Calculated properties

rhombohedral HfSiC2 in R3m, (11-20) facet, 9.8 Å thin film
functional: PBE
calculated minimum direct band gap: 0.977 eV

β-Ga2O3 in C2/m, (100) surface, 5.9 Å film
functional: LDA
surface formation energy: 0.70 J/m²

Ca4F6BrCl in Pm
functional: PET-MAD-S 1.6 (machine-learned potential)
V/N: 17.4 Å3/atom

monoclinic TiPN3 in C2/c
functional: r2SCAN
calculated largest energy gap near the Fermi level: 0.816 eV
calculated HOMO-LUMO energy gap ΔE_HL: 0.816 eV

trigonal Cd4Zn2S3Se3 in P3m1, V_Se^{0} center (next to 1 Cd and 3 Zn), 36-atom host supercell
functional: PBEsol
average outward displacement of the defect's nearest neighbors: -0.054 Å
largest atomic shift in the host crystal: 0.835 Å

C40 NbSi2 in P6_422, (0001) facet, 11.0 Å thin film
functional: PBEsol
surface formation energy: 2.53 J/m²

RuO2 in Pa-3, (110) surface, 5.1 Å film
functional: PBEsol
surface formation energy: 1.95 J/m²

HfZr in C2/m
functional: PBE
formation energy: 0.00 eV atom⁻¹

monoclinic Au2SnS3 in Cc, V_S^{0} center (site 1 of 3), 36-atom host supercell
functional: r2SCAN
average outward displacement of the defect's nearest neighbors: -0.342 Å
largest atomic shift in the host crystal: 0.602 Å

rhombohedral InScGaAlO6 in R3
functional: MACE-MPA-0 (machine-learned potential)
θ_D from elastic constants: 590.1 K

rhombohedral GeSb2Te4 in R3m
functional: HSE06
calculated minimum direct band gap: 0.419 eV

NbSSe in P63mc, sheet, 1 layer
functional: PBE+D3(BJ)
remark: doubtful
vacuum work function: 5.60 eV

zinc-blende ZnS in F-43m, (110) surface, 5.8 Å film
functional: RPBE
valence band maximum below the vacuum level: 5.99 eV
measured: ionisation energy = 7.5 eV ((110) face, photoemission)

monoclinic PdNiGeSi in P2_1/m, (010) facet, 5.2 Å thin film
functional: PBE
average DOS within approximately ±0.2 eV of the Fermi level: 0.396 states/eV per atom

hexagonal BiTeI in P6_3mc, 2D sheet, N = 4 layers
functional: r²SCAN+D3(BJ)
mean nearest-neighbour distance: 3.117 Å
geometric thickness (center to center of the outermost atoms): 25.01 Å
mean interlayer d-spacing: 7.074 Å

monoclinic In5Ga2P7 in Cm, V_P^{0} center (site 1 of 4), 28-atom host supercell
functional: rSCAN
remark: doubtful
total spin magnetic moment of the cell: 0.908 μB
maximum local spin moment: 0.100 μB

Ca6SiGeO2 in Imm2
functional: SevenNet-0 (machine-learned potential)
frequency of the highest optical mode at Γ in the computed cell: 322.9 cm-1
formation energy referenced to the Imma phases of Ca3GeO and Ca3SiO: -2.006 meV per atom

monoclinic Sc3GaAlN5 in Cm, V_Sc^{0} center (site 3 of 3), 30-atom simulation cell, with respect to the elemental phases
functional: PBEsol
remark: doubtful
formation enthalpy: 9.14 eV

cubic NaI in Fm-3m
functional: r2SCAN
formation energy: -1.61 eV atom⁻¹
measured: formation enthalpy = -290 kJ/mol (cubic, 298 K)

ST12 Ge, (001) facet, 9.0 Å layer with hydrogen surface passivation
functional: HSE06
calculated bandgap energy: 1.89 eV

Zr4CP4 in I4/mmm, (100) surface, 9.2 Å film
functional: HSE06+D3(BJ)
calculated minimum direct band gap: 0.209 eV

orthorhombic Ni3GeSi2 in Pmmn
functional: MACE-MPA-0 (machine-learned potential)
remark: without LO-TO splitting
highest Γ-point phonon frequency: 335 cm-1

monoclinic Li2VO3 in Cc, (010) facet, 4.2 Å thin film
functional: r2SCAN
calculated bandgap energy: 0.80 eV

Pb5Ge3Se8, 2D sheet
functional: PET-OMAD-S (machine-learned potential)
ΔE_mix vs. isostructural 2D GeSe and 2D PbSe: 26.65 meV per atom